Calculations on TaWS4 [P-6m2] with PBE+D3(BJ) (remark: without LO-TO splitting) yield a top zone-centre optical mode of 417 cm⁻¹.

With DFT-PBE, we obtain for RbCuTe [P4/nmm] (under biaxial strain of -0.5% in the (001) plane) (remark: without LO-TO splitting) a top zone-centre optical mode of 117 cm⁻¹.

Calculations on Pt4Se7Te [Cm] with r2SCAN+D3(BJ) yield a formation energy of -0.44 eV/atom.

Calculations on RhPtAl₂ [P4/mmm] with DFT-PBEsol yield a mean atomic volume of 13.9 A^3/atom.

In experiments on ZnO (P63mc), the band gap is 3.37 eV (powder, 10 K, photoluminescence). Calculations on wurtzite ZnO [P63mc] with PBE0@PBE yield a theoretical band gap of 3.38 eV.

With DFT-PBE, we obtain for MgZn₂Se₃ [P3m1] (remark: without LO-TO splitting) a top zone-centre optical mode of 297 cm⁻¹.

With DFT-r2SCAN, we obtain for NiSi₂ [Fm3̄m] (at a pressure of 6 GPa) an average DOS within approximately ±0.2 eV of the Fermi level of 0.266 states/eV per atom and a Fermi velocity averaged over the Fermi surface of 7.014 10⁵ m/s.

Calculations on an atomically thin sheet of NbS₂ with WC yield an average DOS within approximately ±0.2 eV of the Fermi level of 0.866 states/eV per atom and an average in-plane Young's modulus Y2D of 93.28 N/m.

With PBEsol0, we obtain for TiSiC₂ [P3m1] (under biaxial strain of +3% in the (0001) plane) a theoretical direct band gap of 2.311 eV.

With PET-OMat-S (machine-learned potential), we obtain for ordered TiSi₀.₅Ge₁.₅ [Cm] a formation energy of -0.15 eV/atom.

Calculations on Ni₃In₂Bi₂ [C2/m] with DFT-PBEsol yield a min. Ni–1NN distance of 2.586 Å and a longest Ni bond length in the first coordination shell of 2.826 Å.

Calculations on K₂InGaSe₄ [I4̄2m] with DFT-PBEsol yield a Debye temperature from elastic wave velocities of 199.4 K.

With DFT-PBEsol, we obtain for TiF [P42/mmc] (at 10 GPa) an average DOS within approximately ±0.2 eV of the Fermi level of 0.971 states/eV per atom.

With TPSS, we obtain for WNb2SnS8 [C2/m] an average DOS within approximately ±0.4 eV of the Fermi level of 0.384 states/eV per atom.

With MACE-MPA-0 (machine-learned potential), we obtain for GeSi2 [P-3m1] (+1.2% biaxial strain in the (0001) plane) a total energy per atom referenced to zero strain of 3.340 meV atom⁻¹ and a mean biaxial stress (tension positive) of 2.046 GPa.

Calculations on rock salt YAs (fixed YP cell) with DFT-PBEsol yield a K0 of 112 GPa.